orthorhombic RhVS4 [Pnma]
functional: HSE06+D3
theoretical band gap: 0.73 eV

orthorhombic PdGeS3 [Pmma]
functional: HSE06
theoretical band gap: 1.87 eV

monoclinic Ga3MoO6 [P2_1/m]
functional: r2SCAN+U
theoretical band gap: 1.99 eV

triclinic K2Na3B3 [P-1]
functional: r2SCAN
theoretical band gap: 0.00 eV

orthorhombic FeRuP3 [Pnma]
functional: r2SCAN+rVV10
theoretical band gap: 0.00 eV

orthorhombic YPtIn [Pnma]
functional: r2SCAN
theoretical band gap: 0.00 eV
experimental value: YPtIn (P-62m): band gap = 0 eV (a metal, no gap)

tetragonal Mg4VO5 [I4/m]
functional: r2SCAN
theoretical band gap: 2.04 eV

monoclinic Ga2O3 [C2/c]
functional: r2SCAN+U
theoretical band gap: 2.84 eV
experimental value: Ga2O3 (C2/m): band gap = 4.9 eV (bulk)

orthorhombic Gd3Ni2Pb [Pnma]
functional: r2SCAN
theoretical band gap: 0.00 eV

orthorhombic CaFe2O3 [Pmmn]
functional: r2SCAN+U
theoretical band gap: 2.23 eV

In2TeSe2 [I41md]
functional: G0W0 with spin-orbit coupling
theoretical band gap: 2.49 eV

rhombohedral K2CaSc2Te5 [R3m]
functional: r2SCAN
theoretical band gap: 0.44 eV

triclinic TlMg2OsO6 [P-1]
functional: HSE06
theoretical band gap: 1.54 eV

RuPoBr6 [P-1]
functional: r2SCAN+rVV10
theoretical band gap: 0.25 eV

CaAl2HfO6 [I41/a]
functional: r2SCAN
theoretical band gap: 4.70 eV

FeInReO6 [P-421m]
functional: HSE06
theoretical band gap: 1.65 eV